crystal & symmetry & system & method & remark & result & experiment \\
\hline
TeBr2 & P42/mnm & at 1 GPa & DFT-HSE06 & - & theoretical bandgap 1.39 eV & - \\
CdZnTe2 & P3m1 & +1.6% biaxial strain in the (0001) plane & PBE+D3(BJ) & - & orientationally averaged effective hole mass (harmonic average) 0.208 m₀ & - \\
MnBr$_{2}$ & - & isolated sheet & PET-OMat-S (machine-learned potential) & without LO-TO splitting & ω$_{max}$(Γ) 216 cm^-1 & - \\
InSc$_{2}$YN$_{4}$ & I$\bar{4}$m2, tetragonal & -1.6% uniaxial strain along [110] & DFT-PBEsol & - & orientationally averaged effective hole mass (harmonic average) 0.351 m₀; total energy per atom referenced to zero strain 3.280 meV atom⁻¹; uniaxial stress (+ tensile, − compressive) -5.198 GPa & - \\
NiCo$_{2}$Ti & P4/mmm, tetragonal & +1.6% biaxial strain in the (100) plane & EAM (force field) & - & total energy per atom referenced to zero strain 2.311 meV atom⁻¹; average of the two in-plane principal stresses (tension taken as positive) 1.744 GPa & - \\
wurtzite GaP & P63mc & +1% biaxial strain in the (10-10) plane & DFT (LDA) & - & volume 20.3 Å³ per atom & unstrained GaP (F-43m): volume 20.24 Å³/atom (diffraction) \\
TaScO$_{4}$ & I$\bar{4}$m2, tetragonal & - & MACE-MPA-0+D3(BJ) (machine-learned potential) & - & volume 13.3 Å³ per atom & - \\
zinc-blende BiGa & F$\bar{4}$3m, cubic & -0.5% uniaxial strain along [110] & DFT-PBEsol & - & density ρ 7.326 g/cm³; average nearest-neighbour interatomic distance 2.736 Å; minimum first-shell coordination distance d$_{min}$ of Bi 2.736 Å; longest Bi bond length in the first coordination shell 2.739 Å; average transverse strain 0.146 % & - \\